DFT results

Calculations on a (0 1 0)-oriented surface of monoclinic ordered Cd0.6Zn0.4Se0.8Te0.2 [Cm, No. 8] (d_slab = 8.6 Å) with PBE yield a calculated energy gap of 1.47 eV.
Calculations on a (0 0 1)-oriented surface of tetragonal ordered Hf0.5Zr0.5N [I41/amd, No. 141] (d_slab = 9.0 Å) with PET-OMAD-S (machine-learned potential) yield a specific surface energy of 1.43 J m⁻².
Calculations on KNi2Se2 [I4/mmm] with WC yield a V/N of 19.5 Å^3/atom. Experimentally, it has a volume of 20.49 Å³/atom (300 K, diffraction).
With optB86b-vdW, we obtain for a (1 0 0)-oriented surface of orthorhombic Mo1 Ti1 [Cmmm, No. 65] (d_slab = 11.1 Å) (remark: doubtful: it includes the strain energy of another functional's geometry) a specific surface energy of 2.79 J m⁻².